Q: What does DFT (LDA) give for RbZnCO3F in P-6m2?
A: The volume is 12.6 Å³/atom.

Q: What does PBE0@PBE give for monoclinic MgSn3O4 (magnesium tin oxide) in Cm?
A: The calculated band gap is 2.50 eV.

Task: estimate the DFT-PBEsol result for hexagonal Li4CuAsF3 in P6/mmm (ε = +2.25% along [0001], all other strain components zero).
Answer: density of states within about 0.2 eV of the Fermi level 0.454 states/eV per atom and energy relative to the unstrained cell 1.780 meV/atom

Q: What does vdW-DF give for monoclinic VPt2Se4Te2 in C2/m?
A: The net moment is 0.19 μB/atom.

Q: What does RPBE give for monoclinic Hf4Se5Te3 in Cm (Cm configuration, 54% heteroatomic pairs)?
A: The density of states within about 0.4 eV of the Fermi level is 0.179 states/eV per atom.

Task: estimate the DFT-PBE result for SrPbTiSnSe6 in F-43m.
Answer: volume 27.8 Å³/atom

Task: estimate the DFT-PBE result for PtAgIn4 in P4/mmm.
Answer: lattice constant a 4.628 Å, lattice constant c 6.807 Å, density 8.683 g/cm³ and mean distance to the nearest neighbour 2.841 Å

Task: estimate the DFT-PBEsol result for tetragonal NbWO5 (niobium tungsten oxide) in I4mm.
Answer: lattice constant a 5.241 Å, lattice constant c 9.330 Å, density 4.622 g/cm³, mean distance to the nearest neighbour 1.873 Å, shortest distance from Nb to its first shell of neighbours 1.902 Å and longest distance from Nb to its first shell of neighbours 1.936 Å

Q: What does DFT-PBEsol give for hexagonal manganese telluride in P63/mmc (under 1 GPa)?
A: The volume is 21.0 Å³/atom.
As measured, MnTe (Fm-3m) at ambient pressure has a volume of 26.73 Å³/atom (diffraction).

Task: estimate the optB86b-vdW result for orthorhombic YRe2SiC in Cmcm (under 4 GPa).
Answer: density of states within about 0.2 eV of the Fermi level 0.437 states/eV per atom

Task: estimate the DFT-PBEsol result for cubic CuRh2Se4 (copper rhodium selenide) in Fd-3m (biaxially strained by -1.6% in the (001) plane).
Answer: volume 18.8 Å³/atom

Q: What does DFT (LDA) give for rhombohedral Zr3SiO8 in R-3m?
A: The volume is 10.1 Å³/atom.

Task: estimate the PBE+D3(BJ) result for Mo4S5Se3 in Pm.
Answer: calculated smallest direct gap 1.199 eV

Task: estimate the SCAN result for MgSi3 in P-6m2.
Answer: density of states within about 0.2 eV of the Fermi level 0.376 states/eV per atom

Task: estimate the DFT-PBEsol result for tetragonal WAl3 intermetallic in I4/mmm (remark: without LO-TO splitting).
Answer: top optical phonon 374 cm-1

Task: estimate the PET-OMAD-S (machine-learned potential) result for orthorhombic perovskite barium titanate.
Answer: volume 12.8 Å³/atom
As measured, BaTiO3 (Amm2) has a volume of 12.87 Å³/atom (diffraction).

Task: estimate the PET-OMat-S (machine-learned potential) result for orthorhombic YRu2RhSi2 (yttrium ruthenium rhodium silicide) in Cmmm (remark: without LO-TO splitting).
Answer: top optical phonon 433 cm-1

Q: What does LDA+U give for a sheet of SbNbC2 (remark: doubtful)?
A: The ionization energy is 6.11 eV.

Q: What does DFT (LDA) give for orthorhombic GeSi2 in Imma (under 3 GPa)?
A: The lowest optical phonon at the zone centre (negative if imaginary) is 102.0 cm⁻¹.

Q: What does DFT-PBE give for Ga4TeSeS2 in Fmm2 (remark: doubtful: it includes the strain energy of another functional's geometry)?
A: The energy of formation is -0.39 eV/atom.

Task: estimate the PBE+D3(BJ) result for trigonal Sn2SSe3 in P3m1 (biaxially strained by -2.25% in the (0001) plane).
Answer: energy relative to the unstrained cell 10.35 meV/atom and mean in-plane stress, positive in tension -3.047 GPa

Q: What does r2SCAN+rVV10 give for Sn2S3Te in P3m1?
A: The density of states within about 0.2 eV of the Fermi level is 0.343 states/eV per atom.

Task: estimate the RPBE result for tetragonal YInN2 (yttrium indium nitride) in P4/mmm.
Answer: volume 14.5 Å³/atom

Q: What does DFT (r2SCAN) give for orthorhombic Al3AsSb2 in Imm2?
A: The hole mass (harmonic mean over directions) is 0.219 m_e.